First-principles data

compound  symmetry  case  theory  mean atomic volume [Å^3/atom]  observed
TiOS  Cmmm, no. 65  -  MACE-MPA-0 (machine-learned potential)  15  -
Cd3S2Se  Cm  -0.75% biaxial strain in the (100) plane  DFT (PBEsol)  26  -
Sn3SiC4  P-43m, no. 215  (001) plane strained biaxially by +1.6%  DFT-LDA  14  -
CsCu2Cl3  Cmcm, no. 63  (001) plane strained biaxially by +3%  SevenNet-l3i5 (machine-learned potential)  28  unstrained CsCu2Cl3 (Cmcm): volume 26.35 Å³/atom (diffraction)